| crystal | symmetry | system | theory | remark | result | measured |
|---|---|---|---|---|---|---|
| GaHg₂AgTe₄ | I-42m, No. 121 | - | hybrid DFT (HSE06) | - | formation energy -0.34 eV/atom | - |
| AlIn₆As₆Sb | R3m, No. 160 | at 1 GPa | PET-MAD-S 1.6 (machine-learned potential) | without LO-TO splitting | highest zone-center phonon 372 cm-1 | - |
| Pd₃NbMg₂ | P4/mmm, No. 123 | (100) plane strained biaxially by -1% | MACE-MPA-0 (machine-learned potential) | - | lowest optical phonon at the zone centre (negative if imaginary) 76.04 cm⁻¹ | - |
| Mg6HgO7 | I4/mmm | - | hybrid DFT (HSE06) | - | density of states within about 0.4 eV of the Fermi level 0.013 states/eV per atom | - |
| Nb4AlSiC2 | P-6m2 | - | PBEsol+DMFT | - | largest lasting moment of a d shell in the paramagnet 0.063 μB; largest instantaneous moment of a d shell 1.695 μB; mass enhancement of the quasiparticles 1.066 | - |
| SbGaN₂ | R3m, No. 160 | - | DFT (PBEsol) | - | lowest optical phonon at the zone centre (negative if imaginary) -51.21 cm⁻¹ | - |
| CaSr₃F₈ | Pm-3m, No. 221 | - | PET-OMAD-S (machine-learned potential) | - | volume 15.2 Å³/atom | - |
| In₂Al₃As₃Bi₂ | Imm2, No. 44 | - | DFT (PBEsol) | - | elastic Debye temperature 225.4 K | - |
| strontium orthovanadate | R-3m, No. 166 | (10-10) plane strained biaxially by +3% | optB88-vdW | - | calculated band gap 3.58 eV | unstrained Sr3V2O8 (R-3m): band gap = 3.45 eV (powder, 295 K, UV-visible diffuse reflectance) |
| GaYMgGe₂ | P3m1, No. 156 | - | MS-B86bl | - | density of states within about 0.2 eV of the Fermi level 0.166 states/eV per atom | - |
| Mn₃Te₄ | R-3m, No. 166 | - | PET-OMat-S (machine-learned potential) | doubtful: it includes the strain energy of another functional's geometry | formation energy -0.15 eV/atom | - |
| Pt₂Ti₂Ca | I4/mmm, No. 139 | cell parameters taken from CaZr₂Pt₂ | PET-OMat-S (machine-learned potential) | - | lowest optical phonon at the zone centre (negative if imaginary) 92.98 cm⁻¹ | - |